compound; symmetry; system; theory; remark; average volume per atom [A^3/atom]; lab value
NbLaSr₂O₆; R3̄; -; HSE; -; 15; -
ZnCdMg₂Te₄; P4̄m2; at p = 3 GPa; r²SCAN; -; 31; -
LaCu2GaGe; I4mm; -; DFT-LDA; -; 17; -
AgCN; P6mm; -; PET-OMAD-S+D3(BJ) (machine-learned potential); doubtful: it relaxed to a cell whose proportions differ from the given one's by over 8%; 15; -
Zn₄HgTe₄S; I4̄; -; r²SCAN; -; 28; -
Al₂SrS₄; Cccm; -; r²SCAN; -; 24; -
SnTiSe₄; C2/m; (100) in-plane biaxial strain of +1.2%; HSE06+D3(BJ); -; 23; -
ZnHgMg₂S₄; P3m1; at p = 1 GPa; MACE-MPA-0 (machine-learned potential); -; 23; -
BN; F-43m; +2.4% uniaxial strain along [111]; GGA-PBEsol; -; 6; unstrained BN (F-43m): volume 5.91 Å³/atom (diffraction)
SrPt2GaAl; I-4m2; -; rev-vdW-DF2; -; 20; -
GaCu₂Sc; P4/mmm; -; TM; -; 15; GaCu2Sc (Fm-3m): volume 14.59 Å³/atom (diffraction)
CuIrBa₂; R3m; -; r²SCAN; -; 35; -
Ta2WTi; Fm-3m; -; SevenNet-l3i5 (machine-learned potential); -; 17; -
NbFeF₆; Fm3̄m; -; r²SCAN; -; 16; NbFeF6 (R-3): volume 14.85 Å³/atom (diffraction)
TiTa₂Si₂C₅; P3m1; (112̄0) in-plane biaxial strain of -4.5%; PET-OMAD-S (machine-learned potential); -; 12; -
zinc-blende CdO; -; -; GGA-PBEsol; -; 16; CdO (Fm-3m): volume 12.95 Å³/atom (diffraction)